First-principles data

According to r2SCAN, ScMgZr₂C in P4/mmm, #123 (remark: metallic, and in good metals electrons carry most of the heat) has an electronic thermal conductivity by Wiedemann Franz at 300 K of 19 W/(m K), a bulk over shear modulus of 1.30, a longitudinal sound speed of 7.08 km/s, a transverse sound speed of 4.36 km/s, a mean sound speed of 4.81 km/s, a Debye temperature of 533 K and a minimum lattice thermal conductivity of 1.2 W/(m K).
At the r2SCAN level, MgCu₂Si₂ in I4/mmm, #139 shows a volume of 14.9 Å³ per atom.
At the r²SCAN+U level, delafossite CuCoO2 in R-3m shows a bulk modulus of 205 GPa.
At the HSE06 level, CsCeTa₂O₇ in P4/mmm, #123 shows a sizes of the largest moments within atomic spheres (Ce) of 0.96 μB.
At the r2SCAN level, La₃YPd₁₂ in P4/mmm, #123 shows a mean interband ε2 from 800 to 2500 nm of 1.1.
According to r2SCAN, Sr2GaAlS5 in Cmc21 has a field gradient Vzz (Ga) of 4.19 ×10²¹ V/m², a field gradient's asymmetry (Ga) of 0.84, a quadrupole coupling size (Ga) of 17.3 MHz, a highest NQR line (Ga) of 9.63 MHz, a field gradient Vzz (Al) of 0.85 ×10²¹ V/m² and a field gradient's asymmetry (Al) of 0.50.
At the r²SCAN shifted to the HSE06 gap level, Ti₂CoIrAs₂ in Pm, #6 shows a refractive index at long wavelengths of 4.00, an electronic permittivity of 16.0, a refractive index at 589 nm of 5.08, a birefringence at long wavelengths of 0.029, a birefringence at 589 nm of 0.020 and an onset of direct absorption at 1 per μm of 2.04 eV.
At the r2SCAN level, BaLa₁₄Y in Amm2, #38 shows a volume of 39.0 Å³ per atom.
According to r²SCAN+rVV10, C12H18N6O in C2/c has an energy of formation of -0.11 eV per atom.
According to r2SCAN, LiZn₂InS₄ in I4̄2m, #121 has a hole mass (in the ab plane) of 0.93 m_e and a hole mass (along c) of 0.97 m_e.
According to r2SCAN, ZrNiSi₂ in Immm, #71 has an interband ε2 (3 eV) of 17 and an interband ε2 (5 eV) of 13.
According to r2SCAN, Mg₈In₂Sb in C2/m, #12 has a bulk modulus of 45 GPa.
At the r²SCAN+rVV10 level, La6GeAs3Cl2 in C2/m shows an electrons per atom (filled shells, Cl 3p) of 5.3 and a band centre from the Fermi level (filled shells, Cl 3p) of -6.83 eV.
At the r2SCAN level, SrNiCuSi in P-3m1 shows a mean Bader basin volume (Sr) of 20.2 Å³, a mean Bader basin volume (Ni) of 17.4 Å³, a mean Bader basin volume (Cu) of 16.9 Å³ and a mean Bader basin volume (Si) of 21.0 Å³.
According to r2SCAN, Ca₂Mg₃Pd in R3̄m, #166 has a states at the Fermi level of 0.58 per eV per atom.
At the r2SCAN level, LaPd₆In in P4/mmm, #123 shows a volume of 17.3 Å³ per atom.
At the HSE06 level, C17H15CdNO6 in C2/c shows a calculated least direct gap of 4.31 eV and a calculated band gap with spin-orbit coupling of 4.27 eV.
According to r²SCAN+rVV10, La4IrTe2Se in P2/m has an electrons per atom (filled shells, La 5d) of 2.1, a band centre from the Fermi level (filled shells, La 5d) of -2.77 eV, an electrons per atom (filled shells, La 4f) of 0.2, a band centre from the Fermi level (filled shells, La 4f) of -2.36 eV, an electrons per atom (filled shells, Ir 5d) of 8.0 and a band centre from the Fermi level (filled shells, Ir 5d) of -2.56 eV.
At the r²SCAN+U+rVV10 shifted to the HSE06 gap level, PbMnInBr₅ in C2/c, #15 shows a refractive index at 589 nm (at 12° from c) of 2.09, a refractive index at 589 nm (at 11° from a) of 2.14 and a refractive index at 589 nm (along b) of 2.17.
At the r2SCAN level, IrInGa₂ in Cmcm, #63 shows an absorption of a small sphere in water (400 to 700 nm) of 13 μm²/μm³ and an absorption of a small sphere in water (700 to 1350 nm) of 4.7 μm²/μm³.
At the r2SCAN level, Y2AuIn8 in P4/mmm shows an interband ε2 (3 eV) of 12 and an interband ε2 (5 eV) of 4.4.
At the r2SCAN level, AgSe₂ in Pnnm, #58 shows a wavelength (dip in reflectance) of 610 nm and a reflectance (dip in reflectance) of 15 %.
At the r²SCAN+rVV10 level, C₅H₆N₄O₃ in P2₁/c, #14 shows a volume of 8.5 Å³ per atom. When C5H6N4O3 (P21/c) is measured, the volume is 8.87 Å³/atom (120 K, diffraction).
At the r²SCAN+rVV10 level, Y(HSeO₃)(SeO₃)·2H₂O in P2₁2₁2₁, #19 shows an energy above hull of 0.0 meV/atom, a cohesive energy of 4.26 eV/atom and a density of 3.52 g/cm³.
At the r²SCAN+rVV10 level, Rb3Pb2CeS6 in C2/m shows a nearest neighbours (Ce–S) of 2.75 Å, a nearest neighbours (Pb–S) of 2.91 Å and a nearest neighbours (Rb–S) of 3.28 Å.
At the r²SCAN+rVV10 level, C₁₂H₁₂N₄O₂S in P1̄, #2 shows a mean Bader basin volume (C) of 9.4 Å³, a mean Bader basin volume (H) of 5.9 Å³, a mean Bader basin volume (O) of 15.3 Å³, a mean Bader basin volume (N) of 12.4 Å³ and a mean Bader basin volume (S) of 23.8 Å³.
At the r²SCAN+rVV10 level, CsHg₃Br₇ in C2/m, #12 shows an electron mass (at 15° from [10−1]) of 0.23 m_e, an electron mass (along b) of 0.61 m_e and an electron mass (at 2° from [101]) of 0.88 m_e.
According to r²SCAN+rVV10, NaBaScBr₆ in P3̄1c, #163 has a mean Bader basin volume (Na) of 9.3 Å³, a mean Bader basin volume (Ba) of 28.9 Å³, a mean Bader basin volume (Sc) of 10.4 Å³ and a mean Bader basin volume (Br) of 41.7 Å³.
At the r²SCAN + SOC level, Ba₅P₈ in C2/m, #12 shows a valence spin splitting of 0.00 meV, a valence spin splitting coefficient α of 0.00 eV Å, a conduction spin splitting of 0.00 meV and a conduction spin splitting coefficient α of 0.00 eV Å.
At the r²SCAN+rVV10 level, Fr₂SnS₄ in C2/m, #12 shows a volume of 35.0 Å³ per atom.
At the r²SCAN+rVV10 level, C₁₄H₁₂Cl₂F₃NO₅ in P1, #1 shows an electrons per atom (filled shells, C 2p) of 2.5, a band centre from the valence band top (filled shells, C 2p) of -5.12 eV, an electrons per atom (filled shells, H 1s) of 0.7, a band centre from the valence band top (filled shells, H 1s) of -5.36 eV, an electrons per atom (filled shells, O 2p) of 4.5 and a band centre from the valence band top (filled shells, O 2p) of -3.54 eV.
According to r2SCAN, BaPt₂Ge₂ in C2/m, #12 has a field gradient Vzz (Ba) of -13.4 ×10²¹ V/m², a field gradient's asymmetry (Ba) of 0.69, a quadrupole coupling size (Ba) of 76.7 MHz, a highest NQR line (Ba) of 41.2 MHz, a field gradient Vzz (Ge) of 9.04 ×10²¹ V/m² and a field gradient's asymmetry (Ge) of 0.09.